Calculated properties

Crystal, Space group, Case, Method, Remark, Result, experiment
TiSi3C4, "P3m1, #156", "P on the C site (site 4 of 8), x_P = 12.5%", PBE0-1/3, "doubtful: the moment doesn't fit the electron count, so bands are partly filled on this k-mesh", theoretical widest DOS gap near the Fermi level E_F 0.977 eV; theoretical energy separation between the highest filled and lowest empty states 0.000 eV; total spin moment per cell 0.519 Bohr magnetons; maximum local spin moment 0.132 Bohr magnetons, -
Sr2Sn3O8, C2/m, "S substituting for O (site 2 of 3), 1 in 16", DFT-LDA, -, theoretical widest DOS gap near the Fermi level E_F 2.068 eV; theoretical energy separation between the highest filled and lowest empty states 2.068 eV, -
CsNiBr3, "P6_3/mmc, #194", "neutral H in an interstitial position, 30 atoms per supercell", DD-r²SCANH, doubtful, theoretical widest DOS gap near the Fermi level E_F 4.389 eV; theoretical energy separation between the highest filled and lowest empty states 4.389 eV; total spin moment per cell 9 Bohr magnetons; maximum local spin moment 1.680 Bohr magnetons, -
PdTeO3, P21/m, "N substituting for O (3-fold site), 1 in 18", rVV10, doubtful, theoretical widest DOS gap near the Fermi level E_F 0.283 eV, -
ordered Mg0.5Zn0.5O, "P-42_1m, #113", "neutral missing O atom (next to 1 Mg and 3 Zn), 32 atoms per supercell", DFT (PBEsol), -, theoretical widest DOS gap near the Fermi level E_F 1.765 eV; theoretical energy separation between the highest filled and lowest empty states 1.765 eV, "Mg0.5Zn0.5O (alloy, P63mc): band gap = 4.5 eV (film)"
double perovskite Pb2CoTeO6, "C2/m, #12", "Ni on the Co site, 1 of 4 replaced", r²SCAN0, -, theoretical widest DOS gap near the Fermi level E_F 4.193 eV; theoretical energy separation between the highest filled and lowest empty states 4.193 eV; total spin moment per cell 11 Bohr magnetons; maximum local spin moment 2.734 Bohr magnetons, -
LaCoPoO6, "P312, #149", "neutral missing O atom, 27 atoms per supercell", HSE12, -, theoretical widest DOS gap near the Fermi level E_F 2.430 eV; theoretical energy separation between the highest filled and lowest empty states 2.430 eV, -
ordered Cd0.5Zn0.5S0.25Se0.75, "R3m, #160", "Te on the Se site (next to 4 Zn), 1 of 12 replaced", r²SCAN+D3(BJ), -, theoretical widest DOS gap near the Fermi level E_F 1.131 eV; theoretical energy separation between the highest filled and lowest empty states 1.131 eV, -